At the DFT-r2SCAN level, BeGeP2 in I-42d shows a volume of 17.5 Å³ per atom.
At the DFT-r2SCAN level, a substitutionally disordered alloy of RhMn0.5Al0.5 in #221 shows a volume of 13.6 Å³ per atom.
According to r2SCAN+rVV10, Tl2AgSrBr5 in #36 has a volume of 31.9 Å³ per atom.
According to DFT-r2SCAN, VMnAs in #129 has a volume of 14.9 Å³ per atom. When it is measured, the volume is 14.97 Å³/atom (diffraction).
According to r2SCAN+rVV10, CaLaRh in #156 has a volume of 31.8 Å³ per atom.
According to DFT-r2SCAN, CdGa4P4S in R3m has a volume of 21.1 Å³ per atom.
At the DFT-r2SCAN level, Y2Ni12P7 in #174 shows a volume of 12.2 Å³ per atom.
According to DFT-r2SCAN, a substitutionally disordered alloy of Fe0.062B0.938As in #216 has a volume of 14.0 Å³ per atom.
At the DFT-r2SCAN level, BaSb2B4O12 in #15 shows a volume of 11.8 Å³ per atom. When it is measured, the volume is 11.77 Å³/atom (293 K, diffraction).
At the r2SCAN+U level, a substitutionally disordered alloy of Zn0.25Ni0.75WO4 in #13 shows a volume of 10.8 Å³ per atom.
At the DFT-r2SCAN level, CrTa2O6 in P42/mnm shows a volume of 11.2 Å³ per atom. When it is measured, the volume is 11.64 Å³/atom (diffraction).
At the r2SCAN+rVV10 level, CeAg2I8 in C2/m shows a volume of 41.6 Å³ per atom.
At the DFT-r2SCAN level, a substitutionally disordered alloy of W0.375Mo0.625O3 in #14 shows a volume of 13.4 Å³ per atom.
According to r2SCAN+U, a substitutionally disordered alloy of CaTi0.75Mn0.25O3 in #62 has a volume of 11.0 Å³ per atom.
At the r2SCAN+rVV10 level, La2Fe3 in P-3m1 shows a volume of 22.8 Å³ per atom.
At the DFT-r2SCAN level, a substitutionally disordered alloy of Ti0.125Hf0.875O2 in #14 shows a volume of 11.3 Å³ per atom.
At the r2SCAN+rVV10 level, GaAl2Te3 in #12 shows a volume of 31.2 Å³ per atom.
At the r2SCAN+rVV10 level, CaZnAsCl in #166 shows a volume of 23.0 Å³ per atom.
At the r2SCAN+rVV10 level, PdIrTe4 in #10 shows a volume of 24.6 Å³ per atom.
According to DFT-r2SCAN, SrCu2O4 in #88 has a volume of 12.0 Å³ per atom.
According to DFT-r2SCAN, Zr2Si in I4/mcm has a volume of 19.4 Å³ per atom. When it is measured, the volume is 19.29 Å³/atom (diffraction).
According to r2SCAN+rVV10, CoSBr in #59 has a volume of 19.6 Å³ per atom.
According to r2SCAN+U, a substitutionally disordered alloy of BaMg0.5Co0.5F4 in #1 has a volume of 14.7 Å³ per atom.
According to DFT-r2SCAN, a substitutionally disordered alloy of Ba0.5Sr0.5NbO3 in #221 has a volume of 13.5 Å³ per atom.
According to DFT-r2SCAN, a substitutionally disordered alloy of CoZr0.267Ga0.733 in #221 has a volume of 12.9 Å³ per atom.
According to DFT-r2SCAN, a substitutionally disordered alloy of Mo0.5Nb1.5O5 in #15 has a volume of 12.0 Å³ per atom.
According to r2SCAN+rVV10, TlCu2TeCl8 in P-1 has a volume of 24.9 Å³ per atom.
At the r2SCAN+U level, paraelectric hexagonal YMnO3 in P63/mmc shows a volume of 12.5 Å³ per atom. Experimentally, YMnO3 (P63cm) has a volume of 12.52 Å³/atom (200 K, diffraction).
At the r2SCAN+rVV10 level, Nb2RhS6 in #12 shows a volume of 19.2 Å³ per atom.
According to DFT-r2SCAN, Zn2SnGeAs4 in #82 has a volume of 23.9 Å³ per atom.
At the r2SCAN+rVV10 level, a substitutionally disordered alloy of Mg0.375Cd0.625GeAs2 in #122 shows a volume of 24.7 Å³ per atom.
At the r2SCAN+rVV10 level, YCBr in #12 shows a volume of 21.4 Å³ per atom.